Calculated properties

formula; space group; system; method; remark; result; lab value
Pb2ZrTiO6 (PZT 50/50); P4mm, No. 99; Lu_{Zr} defect, 1 in 4; r2SCAN meta-GGA; -; "computed largest gap near EF 2.805 eV; computed energy separation between the highest filled and lowest empty states 0.000 eV"; -
GeSi5N8; Pm, No. 6; neutral N_{i} defect, 42-atom cell; HSE06@PBE; doubtful; computed largest gap near EF 2.441 eV; -
Al2GaScSe6; R3, No. 146; neutral Ga_{Al} defect (site 1 of 2), 40-atom cell; HSE06 hybrid DFT; -; "computed largest gap near EF 1.440 eV; computed energy separation between the highest filled and lowest empty states 1.440 eV"; -
VTa3O10; Amm2, No. 38; Hf_{Ta} defect (site 3 of 3), 1 in 9; r2SCAN+rVV10; -; "computed largest gap near EF 1.925 eV; computed energy separation between the highest filled and lowest empty states 0.535 eV"; -
zinc-blende InAs; F-43m; neutral As vacancy, 32-atom cell; r2SCAN meta-GGA; doubtful; computed largest gap near EF 0.629 eV; undoped InAs (F-43m): band gap = 0.41 eV (12 K, photoluminescence)
AlGa2N3; Imm2, No. 44; -; DFT-LDA; -; "computed largest gap near EF 2.490 eV; computed energy separation between the highest filled and lowest empty states 2.490 eV"; AlGa2N3 (alloy, P63mc): band gap = 4.09 eV (film, photoluminescence peak)
Ti2ZrPb3O9; Pmm2, No. 25; N_{O} defect (site 1 of 6), 11.1% N; HSE06 hybrid DFT; -; "computed largest gap near EF 1.472 eV; computed energy separation between the highest filled and lowest empty states 0.517 eV; net spin magnetisation per cell 1 μ_B; max. atomic spin moment ms 0.543 μ_B"; -
Ga2AlIn2ScN6; Cm, No. 8; Se_{N} defect (next to 3 In and 1 Sc), 1 in 18; DFT (PBE); -; "computed largest gap near EF 1.029 eV; computed energy separation between the highest filled and lowest empty states 0.000 eV"; -
rock-salt RbF; Fm-3m; Cs substituting for Rb, 1 in 16; HSE06+D3(BJ); -; "computed largest gap near EF 7.271 eV; computed energy separation between the highest filled and lowest empty states 7.271 eV"; undoped RbF (cubic NaCl, Fm-3m): band gap = 10.0 eV
ZnCdMg2Te4; Pm, No. 6; -; HSE06@PBE; -; "computed largest gap near EF 2.099 eV; computed energy separation between the highest filled and lowest empty states 2.099 eV"; -
B6O; R-3m; -; DFT (PBEsol); -; "computed largest gap near EF 1.843 eV; computed energy separation between the highest filled and lowest empty states 1.843 eV"; -
Zn3MgO4; Cm, No. 8; Mn_{Zn} defect (site 3 of 3), 1 in 18; DFT-LDA; -; "computed largest gap near EF 0.641 eV; computed energy separation between the highest filled and lowest empty states 0.000 eV"; Zn3MgO4 (alloy, P63mc): band gap = 3.83 eV (film, optical absorption)
marcasite iron(II) disulfide; -; under +2% of biaxial strain in the (001) plane; DFT (PBE); -; "computed largest gap near EF 0.706 eV; computed energy separation between the highest filled and lowest empty states 0.706 eV"; -
ilmenite-type manganese metastannate; -; -; r2SCAN meta-GGA; -; "computed largest gap near EF 0.982 eV; computed energy separation between the highest filled and lowest empty states 0.982 eV"; -
AlGaIn2N4; Pm, No. 6; As_{N} defect (site 4 of 4), 1 in 16; HSE06@PBE; -; "computed largest gap near EF 1.554 eV; computed energy separation between the highest filled and lowest empty states 1.554 eV"; -
SnMg2GeO6; R3, No. 146; neutral Sn_{Ge} defect, 40-atom cell; r2SCAN meta-GGA; -; "computed largest gap near EF 3.886 eV; computed energy separation between the highest filled and lowest empty states 3.886 eV"; -
Ga5P3As2; Cm; -; PBEsol+D3(BJ); -; "computed largest gap near EF 1.113 eV; computed energy separation between the highest filled and lowest empty states 1.113 eV"; GaAs0.4P0.6 (alloy, F-43m): band gap = 2.1 eV (300 K)
InGaAsBi; R3m, No. 160; -; B3LYP; -; "computed largest gap near EF 0.798 eV; computed energy separation between the highest filled and lowest empty states 0.798 eV"; -
CsRbSnI6; F-43m; Hf substituting for Sn, 1 in 4; HSE03; -; "computed largest gap near EF 1.103 eV; computed energy separation between the highest filled and lowest empty states 0.849 eV"; -
SnSiO4; Cmmm; Ga substituting for Sn, 1 in 4; PBEsol+D3(BJ); -; "computed largest gap near EF 2.333 eV; computed energy separation between the highest filled and lowest empty states 0.000 eV"; -
CuGaI4; I-4; neutral Ga-on-Cu antisite, 30-atom cell; HSE06 hybrid DFT; -; "computed largest gap near EF 2.361 eV; computed energy separation between the highest filled and lowest empty states 2.361 eV"; -
LaCl3; P-3; Se substituting for Cl, 1 in 18; HSE06 hybrid DFT; -; "computed largest gap near EF 2.595 eV; computed energy separation between the highest filled and lowest empty states 1.853 eV; net spin magnetisation per cell 1 μ_B; max. atomic spin moment ms 0.510 μ_B"; undoped LaCl3 (P63/m): optical gap = 6.53 eV (10 K, luminescence excitation spectrum)
Al3GaO6; R3, No. 146; -; SCAN; -; "computed largest gap near EF 5.231 eV; computed energy separation between the highest filled and lowest empty states 5.231 eV"; Al3GaO6 (alloy, R-3c): band gap = 7.88 eV (film, XPS energy-loss onset)
Ge3N4 (germanium(IV) nitride); I-43d, No. 220; -; DFT (PBE); -; "computed largest gap near EF 1.947 eV; computed energy separation between the highest filled and lowest empty states 1.947 eV"; -